First-principles data

When MgCuZnCdSe4 (space group I-4) is calculated with BEEF-vdW, the volume per atom is 26 Å³/atom.
We ran r2SCAN+D3(BJ) on distrontium stannate (space group Cmce) ((100) biaxial strain, ε = -2%) and found that its volume per atom is 14 Å³/atom.
When MgLa2Ag (space group Fm-3m) is calculated with HSE06 hybrid DFT, the volume per atom is 30 Å³/atom.
We ran GGA-PBEsol on hexagonal CsVCl3 (space group P63/mmc) (remark: not the ground state) and found that its volume per atom is 26 Å³/atom. In the lab, CsVCl3 (P63/mmc) shows a volume of 26.79 Å³/atom (diffraction).
When ZrIn3 (space group I4/mmm) ((001) biaxial strain, ε = +1.2%) is calculated with HSE06 hybrid DFT, the volume per atom is 23 Å³/atom.
When Li2LaScTe4 (space group P2/m) is calculated with AM05, the volume per atom is 28 Å³/atom.
When K3MgCoBiO6 (space group C2) is calculated with r2SCAN meta-GGA, the volume per atom is 14 Å³/atom.
We ran SCAN+rVV10 on BaRu2S4O2 (space group C2) and found that its volume per atom is 20 Å³/atom.
We ran BEEF-vdW on IrNi2Ge4 (space group R-3m) and found that its volume per atom is 16 Å³/atom.
We ran DFT-LDA on Rh2In3 (space group P-3m1) (under uniaxial strain of -1.6% in the [0001] direction) and found that its volume per atom is 18 Å³/atom.
When InOF (space group P21/c) is calculated with r2SCAN+SOC, the volume per atom is 13 Å³/atom. When InOF (Fddd) is measured, the volume is 12.48 Å³/atom (diffraction).
We ran r2SCAN meta-GGA on Ti5Ir4Al (space group P4/mmm) and found that its volume per atom is 15 Å³/atom.
We ran HSE06 hybrid DFT on LaYGaAl (space group F-43m) and found that its volume per atom is 25 Å³/atom.
When zirconium(IV) sulfide (space group P63mc) (under uniaxial strain of +1.2% in the [0001] direction) is calculated with r2SCAN+D3(BJ), the volume per atom is 23 Å³/atom.
When Sr2CaPbTe4 (space group P2/m) is calculated with HSE06 hybrid DFT, the volume per atom is 36 Å³/atom.
When hafnium tungstate (space group P-3m1) ((0001) biaxial strain, ε = +1.6%) is calculated with HSE06+D3 (remark: doubtful: two programs disagree under rVV10), the volume per atom is 17 Å³/atom.
We ran r2SCAN meta-GGA on AgCuAu2 (space group Pmm2) and found that its volume per atom is 16 Å³/atom.
When ScSbSe (space group P4/nmm) is calculated with r2SCAN+SOC, the volume per atom is 24 Å³/atom.
When CuSn2 (space group Fm-3m) is calculated with GGA-PBEsol, the volume per atom is 22 Å³/atom.
We ran r2SCAN meta-GGA on Cd6ZrO8 (space group Fm-3m) and found that its volume per atom is 14 Å³/atom.
When Zn3Al (space group I4/mmm) is calculated with DFT-LDA, the volume per atom is 14 Å³/atom.
When NiAl2 (space group Cmcm) is calculated with r2SCAN meta-GGA, the volume per atom is 13 Å³/atom.
When Cu6ZnGa (space group P-6m2) is calculated with PET-MAD-S 1.6 (machine-learned potential), the volume per atom is 12 Å³/atom.
When In2Al3PAs4 (space group I-4m2) (at 4 GPa) is calculated with PBEsol+D3(BJ), the volume per atom is 23 Å³/atom.
When Cs4TlF5 (space group I4) is calculated with WC, the volume per atom is 25 Å³/atom.
We ran PET-OMAD-S (machine-learned potential) on In2SnTe2S3 (space group P1) and found that its volume per atom is 34 Å³/atom.
We ran PET-OMAD-S (machine-learned potential) on gallium(III) phosphide (space group P42/mnm) and found that its volume per atom is 21 Å³/atom. When GaP (F-43m) is measured, the volume is 20.24 Å³/atom (diffraction).
When Ga5Al3N7As (space group P3m1) is calculated with GGA-PBEsol, the volume per atom is 12 Å³/atom.
When FePt2Ni (space group P4/mmm) is calculated with EAM (force field), the volume per atom is 13 Å³/atom.
When Ba2CuO3 (space group Immm) is calculated with GGA-PBEsol, the volume per atom is 17 Å³/atom.
When K3Ta2BiO9 (space group P-3m1) is calculated with optB88-vdW, the volume per atom is 14 Å³/atom.
We ran HSE06+D3(BJ) on ordered LaSe0.75S0.25At (space group Cm) and found that its volume per atom is 36 Å³/atom.